DFT results

With rVV10, we obtain for a neutral Se vacancy (site 1 of 5) in In7GaTe3Se5 in P3m1 (48-atom cell, from the pure elements) a formation energy of 2.28 eV.

With r2SCAN, we obtain for germanium at the aluminum position (site 2 of 8) in tetragonal Al12NbZr3 in P4mm, tetragonal (site fraction 1/24) a density of states within about 0.4 eV of the Fermi level of 0.304 states/eV per atom.

With LDA, we obtain for the (11-20) surface plane of rhombohedral GeSi6C in R3m, rhombohedral (7.4 Å thick layer) a density of states within about 0.2 eV of the Fermi level of 0.236 states/eV per atom.

With HSE06, we obtain for IrCo2Al in P4/mmm a density of states within about 0.2 eV of the Fermi level of 0.507 states/eV per atom and a mean Fermi velocity of 5.279 10⁵ m/s.

With r2SCAN, we obtain for a neutral vacant copper site in tetragonal CuRh in P4/nmm, tetragonal (32-site supercell) a mean outward shift of the defect site's first shell of neighbours of -0.025 Å and a largest shift of a host atom of 0.063 Å.

Calculations on zirconium at the hafnium position in trigonal Nb5HfC3N3 in P3m1, trigonal (site fraction 1/4) with N12 (remark: doubtful: it includes the strain energy of another functional's geometry) yield a substitution energy of 0.29 eV.

Calculations on orthorhombic ZnBeMg4S4Se2 in Amm2, orthorhombic with PET-OMat-S+D3(BJ) (machine-learned potential) (remark: doubtful: the cell and its end members may not have kept one structure) yield an energy of mixing from Mg2ZnS2Se and Mg2BeS2Se in the I4mm structure of 2.418 meV/atom.

With r2SCAN, we obtain for neutral oxygen at an interstitial site in triclinic Al5InP2Sb4 in P1, triclinic (36-atom supercell, elemental reference states) a formation energy of -2.85 eV.

With r2SCAN, we obtain for a neutral O vacancy (site 4 of 4) in BaNpP2O8 in C2/c (48-atom cell) a net spin moment of the cell of 12 μB and a largest spin moment on one atom of 3.066 μB.

Calculations on niobium at the vanadium position in tetragonal AgVZr in P4/nmm, tetragonal (site fraction 1/8) with r2SCAN yield a substitution energy of 0.13 eV.

With HSE12, we obtain for rock-salt gallium nitride a calculated band gap of 2.28 eV. Experimentally, GaN (hexagonal, P63mc) has a band gap of 3.5 eV (0 K).

With PET-OMAD-S (machine-learned potential), we obtain for tetragonal MoWGe2Si2 in P4/mmm, tetragonal (remark: without LO-TO splitting) a highest zone-center phonon frequency of 406 cm⁻¹.

With HISS, we obtain for monoclinic TiCaF5 in C2/c, monoclinic a calculated gap between filled and empty levels of 4.835 eV and a largest spin moment on one atom of 0.770 μB.

Calculations on vanadium at the zinc position (site 2 of 2) in triclinic ZnCd2Te3 in P1, triclinic (site fraction 1/4) with TM yield a net spin moment of the cell of 3.001 μB and a largest spin moment on one atom of 2.511 μB.

With r²SCAN+SOC, we obtain for the (001) surface plane of monoclinic MoRb2O2S2 in C2/c, monoclinic (12.7 Å thick layer) a surface energy of 0.16 J/m².

With BEEF-vdW, we obtain for the (010) surface plane of monoclinic Bi5Sb7 in Cm, monoclinic (13.2 Å thick layer) (remark: doubtful: the cells may differ in a second way, such as a distortion that only some of them made, so their differences needn't come from the stated change) an ionization potential of 4.49 eV.

With r2SCAN, we obtain for strontium at the rubidium position in triclinic RbCN5O2 in P1, triclinic (site fraction 1/4) a substitution energy of -2.03 eV.

With SevenNet-l3i5 (machine-learned potential), we obtain for tetragonal RbBrF in I4/mmm, tetragonal an elastic constant C44 of 4.30 GPa, a Poisson's ratio (Hill average) of 0.325, a longitudinal speed of sound in a polycrystal of 2.794 km/s, a transverse speed of sound in a polycrystal of 1.423 km/s and an elastic Debye temperature of 155.3 K.

With HSE06, we obtain for the (101) surface of Fe4Rh5Cu in P4/mmm (11.7 Å film) a calculated band gap of 0.00 eV.

With PBEsol, we obtain for the (11-20) surface plane of rhombohedral AuBa2O2Br in R-3m, rhombohedral (4.3 Å thick layer) a surface energy of 0.44 J/m².

With r2SCAN, we obtain for cadmium at the indium position (6-fold site) in tetragonal In3Ni in P42/mnm, tetragonal (site fraction 1/24) a substitution energy of -0.11 eV.

Calculations on orthorhombic Al3Fe6ZrHf2 in Immm, orthorhombic with r2SCAN (remark: doubtful: the cells may be in different spin or electronic states, so their differences needn't come from the stated change) yield a volume of 14.7 Å³ per atom.

With MACE-MPA-0 (machine-learned potential), we obtain for γ-tellurium dioxide a volume of 17.0 Å³ per atom. When it is measured, the volume is 15.23 Å³/atom (diffraction).

With EAM (force field), we obtain for monoclinic Ni2Al2Co2TaTi in Cm, monoclinic (remark: doubtful: it relaxed to a cell whose proportions differ from the given one's by over 8%) a volume of 13.9 Å³ per atom.